First-principles data

rhombohedral In5Sn (R32, #155) (under biaxial strain of -2% in the (0001) plane) was studied in SevenNet-l3i5 (machine-learned potential) (remark: doubtful: it relaxed to a cell whose proportions differ from the given one's by over 8%), where its average volume per atom equals 27.3 Å³ per atom. Within PBE+U, GdCu4Al8 (I4/mmm) is found to have an average volume per atom of 15.5 Å³ per atom. cubic Ba2SrIrO6 (Fm-3m, #225) was studied in PET-OMat-S (machine-learned potential) (remark: not the ground state), where its average volume per atom equals 16.3 Å³ per atom. Measurements on Ba2SrIrO6 (R-3m) find a volume of 15.63 Å³/atom (298 K, diffraction). Within DFT (r2SCAN), monoclinic ZrTi3Si4 (Pm, #6) is found to have an average volume per atom of 15.5 Å³ per atom. defect chalcopyrite CdAl2Te4 (+1% uniaxial strain parallel to [100]) was studied in MACE-MPA-0 (machine-learned potential), where its average volume per atom equals 34.2 Å³ per atom. ZnWO4 (P2/c) (-1.5% uniaxial strain along [100]) was studied in MACE-MPA-0 (machine-learned potential), where its average volume per atom equals 11.5 Å³ per atom. Experimentally, unstrained ZnWO4 (P2/c) has a volume of 11.07 Å³/atom (293 K, diffraction). NiAg3 (P4/mmm) (-1.5% uniaxial strain along [110]) was studied in MACE-MPA-0 (machine-learned potential), where its average volume per atom equals 16.2 Å³ per atom. tetragonal Pb2HfSnO6 (P4/mmm, #123) was studied in DFT (LDA), where its average volume per atom equals 13.4 Å³ per atom.